Calculated properties

When 1T-tin disulfide (structure relaxed with r2SCAN+rVV10) is calculated with an optimally tuned hybrid with spin-orbit coupling, the calculated minimum direct band gap is 2.94 eV. As measured, it has a smallest direct gap of 2.88 eV (optical measurement).

We ran DD-r²SCANH with spin-orbit coupling on Pb4B2O10S [No. 14] (based on the r2SCAN crystal structure) and found that its calculated minimum direct band gap is 5.14 eV. As measured, Pb4B2O10S (P21/c) has a band gap of 4.03 eV (monoclinic).

We ran vdW-DF2 on ferroelectric LiNbO3 [R3c] and found that its calculated minimum direct band gap is 3.42 eV. When LiNbO3 (R3c) is measured, the smallest direct gap is 3.9 eV (single crystal, 298 K, direct transition).

When zircon-type scandium phosphate [No. 141] is calculated with rev-vdW-DF2, the calculated minimum direct band gap is 4.87 eV.

We ran optB88-vdW on kyawthuite (BiSbO4) [C2/c] and found that its calculated minimum direct band gap is 2.62 eV.

When gadolinium iron borate [No. 155] is calculated with r²SCAN+rVV10, the calculated minimum direct band gap is 1.97 eV.

When CdNa2Ge2S6 [No. 9] (based on the r2SCAN crystal structure) is calculated with G₀W₀@r²SCAN, the calculated minimum direct band gap is 4.07 eV.

When Li3BO3 [P21/c] is calculated with RPBE, the calculated minimum direct band gap is 5.18 eV.